DFT results

HfPt5Sb (space group P4/mmm); r²SCAN; Sb 5p orbital occupancy per atom: 3.3; occupied Sb 5p band center relative to the Fermi level: -5.01 eV
W<sub>2</sub>Ru<sub>5</sub>Ir (space group Amm2); r²SCAN; ΔE<sub>f</sub>: -0.15 eV atom⁻¹
PdPtF<sub>5</sub> (space group C2/c); r²SCAN; cell volume per atom: 15.9 Å³/atom
β-BFO; r2SCAN+U; bulk elastic modulus: 181 GPa; vs expt.: BiFeO3 (R3c): bulk modulus 100 GPa (powder, synchrotron XRD in a diamond anvil cell at room temperature)
LiZn(SO4)F (space group Pnma); r²SCAN; DOS effective mass m<sub>d</sub>* of the conduction band: 0.54 mₑ; effective density of states in the conduction band at 300 K: 9.9e+18 cm^-3; energy difference between the first and second conduction bands: 1.41 eV; valence-band hole effective mass: 1.9 mₑ; hole DOS mass m<sub>dh</sub>: 3.9 mₑ; effective valence band density of states (300 K): 1.9e+20 cm^-3
GaSeI (space group Pca21); HSE06; calculated E<sub>gap</sub>: 2.93 eV
Sc3ZrTi2N6 (space group C2/m); r²SCAN; Im ε<sub>inter</sub> at ħω = 0.5 eV: 11; Im ε<sub>inter</sub> at ħω = 0.75 eV: 3.3; Im ε<sub>inter</sub> at ħω = 1 eV: 4.5; Im ε<sub>inter</sub> at ħω = 1.25 eV: 3.7; Im ε<sub>inter</sub> at ħω = 1.5 eV: 2.7; Im ε<sub>inter</sub> at ħω = 2 eV: 1.7
Ni6GaAl (space group P4/mmm); r²SCAN; Al 3p orbital occupancy per atom: 2.4; occupied Al 3p band center relative to the Fermi level: -4.35 eV
CaLaMg<sub>6</sub> (space group Amm2); r²SCAN; ΔE<sub>f</sub>: -0.06 eV atom⁻¹
ZnVO<sub>3</sub> (space group Pnma); r2SCAN+U; EFG V<sub>zz</sub> (Zn): -4.52 ×10²¹ V/m²; EFG asymmetry parameter η at the Zn site: 0.23; unsigned quadrupole coupling constant (QCC) of Zn: 13.3 MHz; highest NQR transition frequency for Zn: 3.96 MHz; EFG V<sub>zz</sub> (V): -1.55 ×10²¹ V/m²; EFG asymmetry parameter η at the V site: 0.59
ScZrN (space group P-6m2); r²SCAN; mean Bader charge on scandium atoms: 1.53 e; mean Bader charge on zirconium atoms: 0.40 e; mean Bader charge on nitrogen atoms: -1.93 e
Y2TiMoO8 (space group I-4); r²SCAN (remark: elastically unstable); calculated density: 5.13 g/cm^3
Mn<sub>5</sub>Sb (space group Cmmm); r²SCAN; magnetic moment: 0.52 μB per atom
PIO<sub>4</sub> (space group C2/c); r²SCAN; P 3p orbital occupancy per atom: 1.0; band center ε_3p − E<sub>VBM</sub> of occupied P states: -5.83 eV; I 5p orbital occupancy per atom: 3.2; band center ε_5p − E<sub>VBM</sub> of occupied I states: -3.48 eV; O 2p orbital occupancy per atom: 4.9; band center ε_2p − E<sub>VBM</sub> of occupied O states: -3.66 eV
K2Zn2O3 (space group C2/m); r²SCAN; DOS effective mass m<sub>d</sub>* of the conduction band: 0.35 mₑ; effective density of states in the conduction band at 300 K: 5.3e+18 cm^-3; energy difference between the first and second conduction bands: 3.35 eV; valence-band hole effective mass: 2.1 mₑ; hole DOS mass m<sub>dh</sub>: 4.0 mₑ; effective valence band density of states (300 K): 2e+20 cm^-3
Y<sub>3</sub>Ir<sub>2</sub>Sn<sub>3</sub> (space group Cmcm), 193Ir Mössbauer parameters; r²SCAN; δ<sub>IS</sub> (Ir, rel. to Ir metal): 0.24 mm/s
Na<sub>2</sub>PbNpS<sub>4</sub> (space group P2/m); r²SCAN; Pb 6s orbital occupancy per atom: 1.9; band center ε_6s − E<sub>VBM</sub> of occupied Pb states: -6.53 eV; Pb 6p orbital occupancy per atom: 1.5; Np 6d orbital occupancy per atom: 2.3; Np 5f orbital occupancy per atom: 3.9; band center ε_5f − E<sub>VBM</sub> of occupied Np states: -1.08 eV
C<sub>7</sub>H<sub>5</sub>BrN<sub>2</sub> (space group P2<sub>1</sub>/c); r2SCAN+rVV10; effective mass of holes at 5° to the c-axis: 5.8 mₑ; effective mass of holes at 5° to the bc-plane normal: 12 mₑ; hole effective mass along b: 12 mₑ
La<sub>5</sub>Cu<sub>2</sub>Ag (space group I4/mcm); r²SCAN; m(Ag): 0.06 μB
C<sub>15</sub>H<sub>15</sub>F<sub>3</sub>O (space group P2<sub>1</sub>); r2SCAN+rVV10; energy spacing of the two uppermost valence bands: 0.00 eV
BaAg<sub>2</sub>Ga<sub>3</sub> (space group Cmcm); r²SCAN; CIELAB lightness: 83; CIE 1976 a* coordinate: 0.00; b* coordinate in CIELAB colour space: 1; CIELAB chroma C*: 1
BaScS<sub>2</sub>F (space group P4/mmm); r²SCAN; shear modulus: 48.2 GPa; elastic modulus: 119 GPa; Poisson's coefficient ν: 0.24; calculated density: 4.07 g/cm^3; B: 75.8 GPa; universal anisotropy factor A<sub>U</sub>: 0.14
ScCr(BO<sub>3</sub>)<sub>2</sub> (space group R-3); r2SCAN+U; DOS effective mass m<sub>d</sub>* of the conduction band: 2.8 mₑ; effective density of states in the conduction band at 300 K: 1.2e+20 cm^-3; energy distance to the next-lowest conduction band with the same spin orientation: 0.51 eV; separation between the spin-up and spin-down conduction band minima: 0.65 eV; valence-band hole effective mass: 2.4 mₑ; hole DOS mass m<sub>dh</sub>: 3.5 mₑ
Y<sub>3</sub>Ru<sub>2</sub> (space group P6<sub>3</sub>/m); r²SCAN; Y 4d orbital occupancy per atom: 1.9; occupied Y 4d band center relative to the Fermi level: -1.84 eV; Ru 4d orbital occupancy per atom: 7.5; occupied Ru 4d band center relative to the Fermi level: -1.98 eV
Ni<sub>5</sub>CuIn<sub>2</sub> (space group Pbam); r²SCAN; unsigned quadrupole coupling constant (QCC) of In: 14.3 MHz; highest NQR transition frequency for In: 2.36 MHz
K<sub>5</sub>NpO<sub>4</sub>(O<sub>2</sub>)<sub>2</sub> (space group I-4); r2SCAN shifted to the HSE06 gap+SOC; calculated blueshift of the absorption onset from the bandgap: 0.01 eV; optical absorption edge at 10 μm⁻¹ (direct transitions only): 2.66 eV; direct absorption coefficient at 589 nm: 0.00 per μm; theoretical maximum power conversion efficiency of a 0.5 μm thick solar cell from direct absorption: 11.5 %
Mg<sub>4</sub>Rh<sub>2</sub>PdAg (space group R-3m); r²SCAN; rhodium 4d density of states at the Fermi energy per eV per rhodium atom: 0.25; palladium 4d density of states at the Fermi energy per eV per palladium atom: 0.13; silver 4d density of states at the Fermi energy per eV per silver atom: 0.040
C<sub>4</sub>H<sub>4</sub>O<sub>4</sub>Pb (space group P2<sub>1</sub>/c); r2SCAN+rVV10; Pb 6s orbital occupancy per atom: 1.9; band center ε_6s − E<sub>VBM</sub> of occupied Pb states: -5.16 eV; Pb 6p orbital occupancy per atom: 0.9; band center ε_6p − E<sub>VBM</sub> of occupied Pb states: -3.75 eV; H 1s orbital occupancy per atom: 0.7; band center ε_1s − E<sub>VBM</sub> of occupied H states: -4.95 eV
TaNb<sub>4</sub>Rh<sub>5</sub> (space group P4/mmm); r²SCAN; cell volume per atom: 15.6 Å³/atom
Sc<sub>2</sub>HgTl (space group Fm-3m); r²SCAN; Sc spin moment magnitude (with SOC): 0.28 μB; total spin magnetization with SOC: 0.82 μB per formula unit
CsBiCuCl<sub>6</sub> (space group C2); r2SCAN+rVV10; cell volume per atom: 32.9 Å³/atom
CsAgPdCl<sub>6</sub> (space group P312); r2SCAN+rVV10; energy spacing of the two uppermost valence bands: 0.00 eV